Pb3Sn2MgS6 [C2/m]; r²SCAN; bulk modulus: 45 GPa
C8H18N2O4 [C2/m], 1.5 GPa; r2SCAN+D3(BJ); volume: 7.4 Å³ per atom; vs experiment: C8H18N2O4 (C2/m) at ambient pressure: volume = 8.38 Å³/atom (298 K, diffraction)